Computed values

[DFT-HSE06] Fe2BiLaO6 (Pmn21, No. 31): theoretical smallest direct gap = 3.64 eV [measured: Fe2BiLaO6 (orthorhombic perovskite, Pnma): band gap = 2.17 eV (ceramic, UV-Vis-NIR diffuse reflectance)]
[DFT-r2SCAN] Ruddlesden-Popper Sr3Cr2O7 (I4/mmm): bulk modulus K = 158 GPa
[DFT-HSE06] MoCuCsS4 (I-4, No. 82): theoretical band gap = 2.2 eV
[r2SCAN+U] Cu3LiO4 (C2/m, No. 12): ΔEf = -1.0 eV atom⁻¹
[DFT-r2SCAN] Zr4TaWTc4C5 (P4mm): ΔEf = -0.6 eV atom⁻¹
[DFT-r2SCAN] AuLi15 (P-6m2, No. 187): ΔEf = -0.1 eV atom⁻¹
[DFT-r2SCAN] Mo2VN4 (P21212, No. 18): V/N = 10 Å³ per atom
[r2SCAN+DMFT at 600 K with a fixed double counting, paramagnetic] ZrNbCo4Sn2 (P4/mmm), double counting: fixed, bands: r2scan, kelvin: 600: energy gap from paramagnetic DMFT = 0.0 eV, maximum persistent local magnetic moment along one axis in the paramagnetic state (DMFT) = 0.50 Bohr magnetons, max. local √⟨m_z²⟩ (DMFT) = 1.66 Bohr magnetons
[DFT-r2SCAN] Y2Be2B2O10H4 (P21, No. 4): magnetic moment per atom = 0.0 μB per atom
[DFT-r2SCAN] RuSi2O6 (P21): V/N = 12 Å³ per atom
[r2SCAN+rVV10] Mo2SnSe5 (P21, No. 4): ΔEf = -0.7 eV atom⁻¹
[r2SCAN+rVV10] FeTiAsSe2 (P21/m): ΔEf = -0.8 eV atom⁻¹
[r2SCAN+rVV10] YC (Cmc21): mass density = 5.04 g cm⁻³, decomposition energy ΔEd (compound minus competing phases) = 41 meV per atom, crystal binding energy relative to isolated atoms = 6.46 eV atom⁻¹, N(EF) = 0.34 per eV per atom
[DD-r2SCANH with spin-orbit coupling] CuSrLiGeSe4 (I-4, No. 82): Eg^dir − Eg (DD-r2SCANH) = 0.00 eV
[DFT-r2SCAN] MgBO2F (I-42m): ΔEf = -2.9 eV atom⁻¹
[r2SCAN+U] Pd2NiF6 (P21/c, No. 14): largest local moment = 1.74 Bohr magnetons, net magnetization = 0.00 T, energy of the lowest non-ferromagnetic order relative to the ferromagnetic state = -66 meV per magnetic atom
[DFT-r2SCAN] Sn5Co2La4 (C2/m, No. 12): ΔEf = -0.7 eV atom⁻¹
[r2SCAN+U] ZrPdCoO6 (P21, No. 4): V/N = 10 Å³ per atom
[DFT-HSE06] LiNbO3-type LiOsO3 (R3c): theoretical smallest direct gap = 2.00 eV
[r2SCAN+rVV10] CrCu4Se5 (P3m1, No. 156): V/N = 19 Å³ per atom
[DFT-HSE06] triclinic NbRbO3: theoretical band gap = 5.1 eV
[r2SCAN+U] W3CrFe3Ba3O18 (P3, No. 143) (remark: the magnetic order is undecided): magnetic moment per atom = 0.0 μB per atom
[DFT-r2SCAN] GaLaSr2S5 (Pna21, No. 33): V/N = 24 Å³ per atom
[DFT-r2SCAN] Mg15CaSi8 (F-43m, No. 216): bulk modulus K = 56 GPa